Within r²SCAN, AuAlSn (P4_2/mmc, No. 131) (superlattice, 1/1 stacking) is found to have a density of states within about 0.4 eV of the Fermi level of 0.255 states/eV per atom, a shear modulus (Hill average) of 18.25 GPa, a Young's modulus (Hill average) of 51.14 GPa, a Poisson's ratio (Hill average) of 0.401, a longitudinal speed of sound in a polycrystal of 3.549 km/s and a transverse speed of sound in a polycrystal of 1.443 km/s.

Within HSE, Mo2RuPtSi2 (P2_1/c, No. 14) (superlattice, 2/2 stacking) is found to have a volume of 14.0 Å³/atom.

Er2Ir3Ga (R-3m) was studied in GGA-PBEsol, where its magnetic moment equals 0.90 μB/atom.

Within r²SCAN, NbWB4 (R3m, No. 160) (superlattice, 1/1 stacking) is found to have a formation energy of -0.52 eV/atom.

Ni2Zn2Ge (P-3m1, No. 164) was studied in r²SCAN, where its density of states within about 0.4 eV of the Fermi level equals 0.442 states/eV per atom.

Measurements on CoNi (Fm-3m) find an ordered moment of 1.8 μB (for Co, neutron diffraction). CoNi (P4/nmm, No. 129) was studied in LDA, where its density of states within about 0.4 eV of the Fermi level equals 1.263 states/eV per atom, its spin polarisation near the Fermi level equals -56.86 % and its largest spin moment on one atom equals 1.627 μB.

In the lab, NiB (Cmcm) shows a formation enthalpy of -46 kJ/mol, or -0.2384 eV/atom (quoted from thermochemical reference data). Within PET-OMat-S (machine-learned potential), nickel monoboride (Cmcm, No. 63) is found to have a formation energy of -0.22 eV/atom.

Sc2Ag2Cu2InGa (P-4m2, No. 115) (superlattice, 1/1 stacking) was studied in HSE12, where its volume equals 17.1 Å³/atom.